Computed values

Task: estimate the GLLB-SC result for monoclinic ZrPtS4 (space group No. 10) ((100) plane strained biaxially by +2%).
Answer: m_h* (harmonic average over directions) 0.719 m0

Q: What does PET-OMat-S (machine-learned potential) give for rhombohedral LaCoH6 (space group No. 166)?
A: The K_0 is 68 GPa.

Q: What does r2SCAN give for trigonal Sc3As2Se (space group No. 164)?
A: The a-axis lattice constant is 3.875 Å, the lattice parameter c is 9.506 Å, the crystallographic density D_x is 4.885 g cm⁻³, the mean nearest-neighbor separation is 2.710 Å, the shortest Sc–neighbor distance in the first coordination shell is 2.677 Å and the distance from scandium to the furthest atom in its first coordination sphere is 2.812 Å.

Q: What does HSE06 give for hexagonal SrAg3Al2 (space group No. 191) (+3% uniaxial deformation along [0001], cell otherwise fixed)?
A: The calculated electronic band gap is 0.00 eV.

Task: estimate the PBEsol result for rhombohedral Fe3Sn2 (space group No. 166) (uniaxial strain ∥ [0001]: +1%).
Answer: a-axis lattice constant 5.239 Å, lattice parameter c 19.63 Å, crystallographic density D_x 8.645 g cm⁻³, mean nearest-neighbor separation 2.567 Å, shortest Sn–neighbor distance in the first coordination shell 2.624 Å and distance from tin to the furthest atom in its first coordination sphere 3.027 Å
In experiments on unstrained Fe3Sn2 (rhombohedral, R-3m), a = 5.344, c = 19.845 Å.

Q: What does N12 give for rhombohedral Sb3InTe6 (space group No. 166) (R-3m configuration, 17% heteroatomic pairs) (remark: doubtful: it includes the strain energy of another functional's geometry)?
A: The relative energy E_rel (reference: R3m ordering) is 0.897 meV/atom.

Task: estimate the vdW-DF2 result for Mg2SnSiN4 (space group I-4) (-4.5% biaxial strain in the (001) plane).
Answer: calculated direct gap E_g,dir 2.209 eV

Task: estimate the r2SCAN result for tetragonal CdMnGe (space group No. 129).
Answer: electronic DOS in a window of about ±0.4 eV centered on the Fermi energy 0.507 states/eV per atom and largest on-site spin moment 3.726 Bohr magnetons

Task: estimate the HSE06 result for CrAg3Se4 (space group P-43m).
Answer: magnetic moment 0.17 Bohr magnetons per atom

Task: estimate the r2SCAN result for cubic RuCuZn2 (space group No. 221).
Answer: crystallographic density D_x 9.425 g cm⁻³, mean nearest-neighbor separation 2.545 Å and a-axis lattice constant 5.927 Å

Task: estimate the HSE12 result for tetragonal Ba2MgSe2F2 (space group No. 115) (constrained to the Ba2CdSe2F2 lattice).
Answer: calculated electronic band gap 3.84 eV

Task: estimate the LDA result for C12Cl8N4O2 (space group C2/m) (remark: doubtful: it includes the strain energy of another functional's geometry).
Answer: E_form -0.07 eV per atom

Task: estimate the LDA result for tetragonal Ni5GaP (space group No. 123) ((100) plane strained biaxially by +1.6%, remaining dimensions unchanged).
Answer: electronic DOS in a window of about ±0.2 eV centered on the Fermi energy 0.182 states/eV per atom, energy difference ΔE with respect to the unstrained lattice 8.766 meV/atom and mean in-plane normal stress in the tension-positive convention 7.729 GPa

Task: estimate the rev-vdW-DF2 result for rhombohedral MnPt3O8 (space group No. 166).
Answer: magnetic moment 0.25 Bohr magnetons per atom

Task: estimate the PBEsol result for orthorhombic SrMo2O4 (space group No. 74).
Answer: magnetic moment 0.00 Bohr magnetons per atom

Q: What does HSE06 give for VS (space group Fm-3m) (remark: not the ground state; doubtful: it includes the strain energy of another functional's geometry)?
A: The E_form is -1.47 eV per atom.
Experimentally, VS (phase not stated) has a formation enthalpy of -188 kJ/mol (298 K).

Task: estimate the PBEsol result for monoclinic AlPt2Cu5 (space group No. 12).
Answer: crystallographic density D_x 12.05 g cm⁻³, mean nearest-neighbor separation 2.560 Å, a-axis lattice constant 8.441 Å, b 3.651 Å, lattice parameter c 7.296 Å and β angle of the conventional unit cell 115.8 deg

Task: estimate the optPBE-vdW result for tetragonal PbZnSe2 (space group No. 122).
Answer: m_h* (harmonic average over directions) 0.980 m0

Q: What does HSE06 give for Lu2Ir5B4 (space group Fmmm)?
A: The electronic DOS in a window of about ±0.4 eV centered on the Fermi energy is 0.207 states/eV per atom.

Task: estimate the HSE06 result for tetragonal Ag4Ni4Bi (space group No. 139).
Answer: magnetic moment 0.45 Bohr magnetons per atom

Task: estimate the HSE06+D3 result for monoclinic C2H10BN (space group No. 14) (P = 3 GPa).
Answer: a-axis lattice constant 6.554 Å, b 5.340 Å, lattice parameter c 11.12 Å, crystallographic density D_x 1.036 g cm⁻³, mean nearest-neighbor separation 1.112 Å and shortest C–neighbor distance in the first coordination shell 1.083 Å
Experimentally, C2H10BN (P21/c) has a = 7.045, b = 5.837, c = 12.233 Å (single crystal, 150 K, single-crystal X-ray diffraction, on the paper's own axes).

Task: estimate the r2SCAN result for tetragonal Sr3HfZrO7 (space group No. 107).
Answer: average electron effective mass 0.55 m0

Task: estimate the r2SCAN result for Sr2ZrTaO6 (space group Fm-3m) (-1.5% uniaxial strain along [110]).
Answer: cell volume per atom 13.6 A^3/atom

Q: What does MACE-MPA-0 (machine-learned potential) give for tetragonal Zr2Co2GeSb (space group No. 122)?
A: The cell volume per atom is 17.9 A^3/atom.